[DFT (PBEsol)] Ag2LiGe (space group No. 225): formation energy from the elements = -0.18 eV/atom
[PET-OMAD-S (machine-learned potential)] GeSn7 (space group No. 215): formation energy from the elements = 0.02 eV/atom
[DFT (r2SCAN)] gamma-titanium monoaluminide: formation energy from the elements = -0.45 eV/atom [measured: formation enthalpy -72.7 kJ/mol]
[DFT (PBE)] In3AuNi2 (space group No. 66) (remark: doubtful: it includes the strain energy of another functional's geometry): formation energy from the elements = -0.13 eV/atom
[WC] Li6CoMnN4 (space group I222) (remark: doubtful): formation energy from the elements = -0.68 eV/atom
[DFT (PBE)] Ru2Cu (space group I4/mcm) (remark: doubtful: it includes the strain energy of another functional's geometry): formation energy from the elements = 0.45 eV/atom
[DFT-LDA] PbHfBa2O6 (space group No. 123) (remark: doubtful: it includes the strain energy of another functional's geometry): formation energy from the elements = -2.89 eV/atom
[PET-OMAD-S (machine-learned potential)] Hg6SSe5 (space group No. 8): formation energy from the elements = -0.20 eV/atom
[vdW-DF-cx] Ti2CaSr2O7 (space group No. 107) (remark: doubtful: it includes the strain energy of another functional's geometry): formation energy from the elements = -3.46 eV/atom
[MACE-MPA-0 (machine-learned potential)] NiCo4Ge (space group No. 187): formation energy from the elements = 0.03 eV/atom
[DFT-LDA] Ti2SiGe (space group Pmmm): formation energy from the elements = -0.55 eV/atom
[DFT (PBE)] GeBi2Te4 (space group No. 119): formation energy from the elements = -0.05 eV/atom [measured: GeBi2Te4 (alloy, R-3m): formation enthalpy -114 kJ/mol (quantitative DTA)]